Computed values

- Ca3Mg3N4 in P2/m: DFT (PBE) G<sub>VRH</sub> 40.10 GPa, VRH-averaged elastic modulus E 102.2 GPa, Poisson's ratio ν<sub>H</sub> in the Hill approximation 0.274, longitudinal wave speed c<sub>L</sub> in a polycrystal 7.098 km s⁻¹, shear sound speed (polycrystalline) 3.958 km s⁻¹
- Mg2SnSiO6 in R3: DFT (PBE) G<sub>VRH</sub> 90.34 GPa, VRH-averaged elastic modulus E 227.4 GPa, elastic modulus C<sub>11</sub> 332.9 GPa, elastic modulus C<sub>12</sub> 127.3 GPa, elastic modulus C<sub>13</sub> 66.85 GPa
- titanium oxide TiO<sub>2</sub> in P3<sub>2</sub>21: PET-MAD-S 1.6 (machine-learned potential) G<sub>VRH</sub> 15.12 GPa, VRH-averaged elastic modulus E 42.51 GPa, total energy with respect to the C2/c structure 9.08 meV per atom, Poisson's ratio ν<sub>H</sub> in the Hill approximation 0.406, longitudinal wave speed c<sub>L</sub> in a polycrystal 6.530 km s⁻¹, shear sound speed (polycrystalline) 2.599 km s⁻¹; vs measured: TiO2 (P42/mnm): Young's modulus = 273 GPa (density 4200 kg/m3, read from graph), transverse speed of sound = 5.14 km/s (Voigt-Reuss-Hill average of measured elastic constants); TiO2 (phase not stated): shear modulus = 113.54 GPa (single crystal, 298 K); TiO2 (rutile, P42/mnm): Poisson's ratio = 0.27 (isotropic average), longitudinal speed of sound = 9.21 km/s (isotropic polycrystalline average)
- TaV<sub>2</sub>CN<sub>2</sub> in P3m1: MACE-MPA-0 (machine-learned potential) G<sub>VRH</sub> 81.32 GPa, VRH-averaged elastic modulus E 222.2 GPa, elastic modulus C<sub>11</sub> 458.9 GPa, elastic modulus C<sub>12</sub> 215.7 GPa, elastic modulus C<sub>13</sub> 156.9 GPa, elastic modulus C<sub>33</sub> 520.4 GPa
- scandium gallium nitride Sc<sub>2</sub>GaN<sub>3</sub> in P4/mmm: PET-MAD-S 1.6 (machine-learned potential) G<sub>VRH</sub> 152.1 GPa, VRH-averaged elastic modulus E 365.5 GPa, elastic modulus C<sub>11</sub> 426.6 GPa, elastic modulus C<sub>12</sub> 59.88 GPa, elastic modulus C<sub>13</sub> 124.2 GPa, elastic modulus C<sub>33</sub> 367.4 GPa
- RbLiSO<sub>4</sub> in P6<sub>3</sub>: MACE-MPA-0 (machine-learned potential) G<sub>VRH</sub> 18.53 GPa, VRH-averaged elastic modulus E 47.34 GPa, elastic modulus C<sub>11</sub> 54.80 GPa, elastic modulus C<sub>12</sub> 25.99 GPa, elastic modulus C<sub>13</sub> 21.47 GPa, elastic modulus C<sub>33</sub> 72.53 GPa
- thorium cadmium selenide ThCdSe<sub>3</sub> in Cmcm: SevenNet-l3i5 (machine-learned potential) G<sub>VRH</sub> 19.16 GPa, VRH-averaged elastic modulus E 52.41 GPa, Poisson's ratio ν<sub>H</sub> in the Hill approximation 0.368, longitudinal wave speed c<sub>L</sub> in a polycrystal 3.536 km s⁻¹, shear sound speed (polycrystalline) 1.617 km s⁻¹, elastic Debye temperature θ<sub>D</sub> 182.3 K
- intermetallic GaAlBi<sub>2</sub> in P3m1, same cell size and shape as GaAlSb<sub>2</sub>: MACE-MPA-0 (machine-learned potential) G<sub>VRH</sub> 12.91 GPa, VRH-averaged elastic modulus E 36.64 GPa, elastic modulus C<sub>11</sub> 91.86 GPa, elastic modulus C<sub>12</sub> 68.32 GPa, elastic modulus C<sub>13</sub> 62.48 GPa, elastic modulus C<sub>33</sub> 110.4 GPa